First-principles data

| Compound | Space group | Case | Method | Result | measured |
|---|---|---|---|---|---|
| ScInN2 | P3m1, #156 | - | MACE-MPA-0 (machine-learned potential) | atomic volume 15.2 Å³ per atom | - |
| Au3Ag2In2Sn2 | Imm2, #44 | -2.25% biaxial (100) strain at constant perpendicular cell length | DFT-PBE | mean nearest-neighbour (NN) spacing 2.780 Å; min. Au–1NN distance 2.768 Å; maximum distance from Au to its first-shell neighbors 2.866 Å | - |
| Ga3As2Sb | Cm, #8 | uniaxial strain ∥ [001]: -0.8% | DFT-PBE | atomic volume 25.8 Å³ per atom | - |
| In2B2AsSb3 | Imm2 | at 0.5 GPa | DFT-PBE | density of states N(E) averaged over approximately E_F ± 0.2 eV 0.438 states/eV per atom | - |
| Hf2TiMoSi2 | P21/m, #11 | -1.2% (010) biaxial strain | MACE-MPA-0 (machine-learned potential) | E_strain 3.882 meV/atom; mean in-plane stress σ_∥ (positive = tensile) -3.074 GPa | - |
| KGeI3 | R3m, #160 | - | WC | computed band-gap energy 1.02 eV | - |
| Ti2TaNbAl12 | Pmmm, #47 | uniaxial strain ∥ [100]: -1% | DFT-r2SCAN | density of states N(E) averaged over approximately E_F ± 0.4 eV 0.280 states/eV per atom; E_strain 1.052 meV/atom; uniaxial stress (+ tensile, − compressive) -2.006 GPa | - |
| MgGeN2 | P3m1, #156 | sheared by +6.75% between the [1-100] and [0001] axes | PET-MAD-S 1.6+D3(BJ) (machine-learned potential) | lowest zone-centre optic mode frequency (negative when imaginary) 164.5 cm^-1 | - |
| MgCdSSe | Pmm2, #25 | - | PET-OMat-S (machine-learned potential) | heat of formation -0.98 eV atom⁻¹ | - |
| Cd3BeS3Se | R3m, #160 | - | mBJ | computed lowest direct band-gap energy E_dir 2.769 eV | - |
| Al2Cu | Immm, #71 | - | MACE-MPA-0 (machine-learned potential) | atomic volume 14.6 Å³ per atom | Al2Cu (I4/mcm): volume = 14.96 Å³/atom (diffraction) |
| Pb2NbSnO6 | P4/mmm | at 2.5 GPa | DFT-PBE | atomic volume 13.9 Å³ per atom | - |